First-principles data

Compound	Symmetry	System	Functional	Volume per atom [Å^3/atom]	lab value
MoRu	P4/mmm, no. 123	-	LDA	14.0	-
palladium	Fm-3m, no. 225	-	AM05	14.5	volume = 14.71 Å³/atom (diffraction)
SnZn2CdO4	Pm, no. 6	-	SevenNet-0 (machine-learned potential)	14.3	-
zinc-blende HgSe	F-43m	+2.4% biaxial strain in the (111) plane	r²SCAN	30.3	unstrained HgSe (F-43m): volume = 28.15 Å³/atom (diffraction)